Simulation summary

## 3R-MoS2 (space group R3m, no. 160)
HSE06+D3 results
remark: without LO-TO splitting
highest-frequency Γ mode without LO–TO splitting: 500 1/cm
experiment: MoS2 (P63/mmc): highest zone-centre phonon 470 cm⁻¹ (300 K, infrared reflectivity)

## LaBa2P2 (space group P-3m1, no. 164)
optB86b-vdW results
mass density: 4.11 g/cm3
E_compound − E_competing phases: 49 meV/atom
N(EF): 0.50 per eV per atom

## BaZnSn (space group P63/mmc)
DFT-r2SCAN results
theoretical energy gap: 0.00 eV

## BOF (space group Pmn2_1, no. 31)
DFT-HSE06 results
theoretical energy gap: 11.15 eV

## UBC (space group Cmcm, no. 63)
DFT-r2SCAN results
site magnetic moment (max.): 1.00 μ_B
magnetic polarization J: 0.00 T
abs(P(EF)): 0.0 %

## Ca2InTe2I3 (space group P3m1)
DFT-HSE06 results
theoretical lowest direct bandgap: 1.45 eV

## CdSiSe2S (space group P42/mnm)
DFT-r2SCAN results
mass density: 3.83 g/cm3
E_compound − E_competing phases: 22 meV/atom
crystal binding energy relative to isolated atoms: 3.42 eV/atom

## CoYO3 (space group Pnma, no. 62)
r2SCAN+U results
mass density: 6.35 g/cm3

## HgZnI4 (space group P21/m)
a calculation of effective masses (r2SCAN on HSE06+D3's structure, without spin-orbit coupling) results
hole effective mass in the lightest direction: 0.67 m_0
largest principal effective mass of holes: 1.41 m_0
VB1–VB2 splitting at the VBM: 0.02 eV
smallest splitting between the lowest and next conduction bands near the conduction band minimum: 0.54 eV
minimum VB1–VB2 splitting over states near the VBM: 0.00 eV
abs(Ec↑ − Ec↓): 0.00 eV

## K2MgSe2O6 (space group R-3m, no. 166)
HSE06, on the structure from r2SCAN results
ε∞ (HSE06): 2.78

## SnHg2Dy2 (space group P4/mbm, no. 127)
DFT-PBEsol results
mass density: 11.40 g/cm3
N(EF): 0.46 per eV per atom

## In3AsTe3 (space group R3m, no. 160)
r2SCAN+rVV10 results
volume: 33.5 Å3/atom